Simulation summary

FeOsO4 (I41md), at 600 K by r²SCAN+U => κ_lat 7.5 W/mK, κ_L (isotopically pure) 7.5 W/mK, lattice thermal conductivity including grain-boundary scattering (100 nm grains) 5.2 W/mK, lattice thermal diffusivity (D_lat) 2.1 mm²/s, volumetric specific heat at constant volume 3.58 MJ/(m³ K), heat-capacity-weighted anharmonic linewidth (% of frequency) 3.2
HfGeTe (No. 129) by r²SCAN+rVV10 => V/N 23 A^3/atom [measured: volume = 21.22 Å³/atom (diffraction)]
MgMnMo2N4 (magnesium manganese molybdenum nitride) (No. 13), for T = 300 K by r²SCAN => a-axis phonon thermal conductivity κ_ph 10 W/mK, b-axis lattice thermal conductivity 36 W/mK, κ_lat (c axis) 34 W/mK
ordered Sr0.5Ca0.5O (No. 141) by r²SCAN => high-frequency edge of the phonon DOS 527 cm^-1, highest LO phonon frequency at Γ 527 cm^-1, average phonon frequency 252 cm^-1, Debye temperature from the mean phonon frequency 483 K, largest phonon band gap 0 cm^-1, E_ZPE 46.8 meV/atom
clinohedrite (CaZnSiO4·H2O) by HSE => ion-clamped dielectric constant 2.75, optical index n 1.66, refractive index anisotropy (Δn) 0.004, sub-gap reflectivity R 0.061, α_el 9.38 Å³ per formula unit [measured: refractive index = 1.667 (clinohedrite, at 589 nm, single value for biaxial crystal), size of the birefringence = 0.007 (clinohedrite, single crystal, at 589 nm)]
Na3Ca3AlP4 (sodium calcium aluminum phosphide) (No. 186) by r²SCAN => vibrational Helmholtz free energy at 50 K 37 meV/atom, vibrational Helmholtz free energy at 100 K 34 meV/atom, vibrational Helmholtz free energy at 200 K 18 meV/atom, vibrational Helmholtz free energy at 298 K -8 meV/atom, vibrational Helmholtz free energy at 600 K -130 meV/atom, vibrational Helmholtz free energy at 1000 K -350 meV/atom
NiAs-type TiSb by r²SCAN => vibrational Helmholtz free energy at 50 K 30 meV/atom, vibrational Helmholtz free energy at 100 K 26 meV/atom, vibrational Helmholtz free energy at 200 K 7 meV/atom, vibrational Helmholtz free energy at 298 K -23 meV/atom, vibrational Helmholtz free energy at 600 K -159 meV/atom, vibrational Helmholtz free energy at 1000 K -398 meV/atom
CaFe2O4 (calcium iron oxide) (No. 62) by r²SCAN+U => high-frequency edge of the phonon DOS 651 cm^-1, average phonon frequency 343 cm^-1, Debye temperature from the mean phonon frequency 658 K, largest phonon band gap 0 cm^-1, E_ZPE 63.8 meV/atom, constant-volume specific heat capacity at 298 K 0.637 kJ/(kg K)